Simulation summary

* trigonal scandium indium nitride ScInN2 in #156, neutral missing N atom (next to 3 In and 1 Sc), -2% biaxial strain in the (0001) plane, 36-atom supercell: PBEsol calculated widest gap near the Fermi level 1.647 eV, calculated gap between filled and empty levels 0.000 eV
* RuTe2 in Pa-3: SCAN calculated widest gap near the Fermi level 0.255 eV, calculated gap between filled and empty levels 0.255 eV; vs experimental value: band gap 0.39 eV (single crystal, optical absorption)